Calculated properties

WMoS4, 2D slab, keeping the WMoSe4 lattice / r2SCAN (remark: without LO-TO splitting) / highest-frequency Γ mode without LO–TO splitting 434 cm-1
NiCu2Al in P2/m, +0.5% isotropic strain within the (001) plane / PBE / lattice parameter a 4.250 angstrom / b-axis length 2.743 angstrom / c-axis length 4.352 angstrom / ρ 7.220 g cm⁻³ / average nearest-neighbour interatomic distance 2.529 angstrom / smallest first-neighbour distance of nickel 2.529 angstrom
PbFe2TiO6 in R3 / PBEsol / mean atomic volume 11.2 Å³ per atom
CaAl2Si2 in P-3m1 / r2SCAN / mean density of states in a window of roughly ±0.2 eV centred on E_F 0.089 states/eV per atom
TiMoPt4 in F-43m / EAM (force field) (remark: without LO-TO splitting) / highest-frequency Γ mode without LO–TO splitting 219 cm-1
fergusonite YNbO4 in C2/c, uniaxial [001] strain of +2.25% / SevenNet-0 (machine-learned potential) / mean atomic volume 12.8 Å³ per atom [measured: unstrained YNbO4 (C2/c): volume 12.36 Å³/atom (diffraction)]
Pb2SSe in P3m1 / PBEsol / mean atomic volume 27.5 Å³ per atom
GaS in R-3m / PBE+D4 / E − E(P63/mmc) 4.90 meV atom⁻¹
ZrSi7C8 in P3m1 / MACE-MPA-0 (machine-learned potential) (remark: without LO-TO splitting) / highest-frequency Γ mode without LO–TO splitting 857 cm-1
zinc blende SiGe, +1% isotropic strain within the (001) plane / MACE-MPA-0 (machine-learned potential) / lowest zone-center optical phonon frequency (negative if imaginary) 307.2 cm-1
Cd3PAs in Pmm2 / PBEsol / mean density of states in a window of roughly ±0.2 eV centred on E_F 0.111 states/eV per atom
PdCu4Al4Sn in Cm, +1.5% isotropic strain within the (001) plane / PET-OMat-S (machine-learned potential) / strain energy 3.413 meV atom⁻¹ / average in-plane stress (σ_xx + σ_yy)/2 (tensile > 0) 2.335 GPa
LuAlO3 in Cm / RPBE (remark: doubtful: it includes the strain energy of another functional's geometry) / ΔH_f -2.82 eV/atom
LaMoGe3 in P63/mmc, keeping the LaCrGe3 lattice / PBEsol / calculated E_gap 0.00 eV
MnFeCo2Ni4 in P-4m2 / RPBE / magnetic moment 1.46 μB per atom
Mo4S4Se3Te in P3m1 / GFN1-xTB (tight binding) (remark: doubtful: it relaxed to a cell whose proportions differ from the given one's by over 8%) / C33 96.54 GPa / C44 7.44 GPa